L10 NiCu (space group P4/mmm) | LDA | formation enthalpy 0.06 eV per atom
SrCd3O4 (space group Pm-3m) | PBEsol | formation enthalpy -1.49 eV per atom
WVCN (space group R3m) | PBEsol | formation enthalpy -0.44 eV per atom
CaGaN (space group P4/nmm) | SevenNet-l3i5 (machine-learned potential) | formation enthalpy -0.75 eV per atom
PdAs2 (space group Pa-3) | PBE (remark: doubtful: it includes the strain energy of another functional's geometry) | formation enthalpy -0.30 eV per atom
KN3 (space group R-3m) | r²SCAN+D3(BJ) (remark: doubtful: it includes the strain energy of another functional's geometry) | formation enthalpy -0.20 eV per atom [measured: KN3 (I4/mcm): formation enthalpy 1.381 kJ/mol (thermochemical measurement)]
VTaTiC2 (space group R3m) | PBE | formation enthalpy -0.62 eV per atom
K8TeSe3 (space group Pm-3m) | PBEsol | formation enthalpy -1.06 eV per atom
PdAg3 (space group Pm-3m) | PBE | formation enthalpy -0.06 eV per atom
W2Ta (space group I4/mmm) | MACE-MPA-0 (machine-learned potential) | formation enthalpy -0.10 eV per atom
VGeSi (space group P4/nmm) | PET-OMat-S (machine-learned potential) | formation enthalpy -0.24 eV per atom
α2-AlTi3 | r²SCAN | formation enthalpy -0.31 eV per atom [measured: formation enthalpy -100.4 kJ/mol (300 K)]
TiCuS2 (space group P-3m1) | WC | formation enthalpy -1.11 eV per atom
LuVSe4 (space group I41/amd) | PBEsol | formation enthalpy -0.90 eV per atom
K4Cl3F (space group Pm-3m) | LDA | formation enthalpy -2.29 eV per atom
MoWGe (space group P3m1) | PET-OMat-S (machine-learned potential) | formation enthalpy 0.30 eV per atom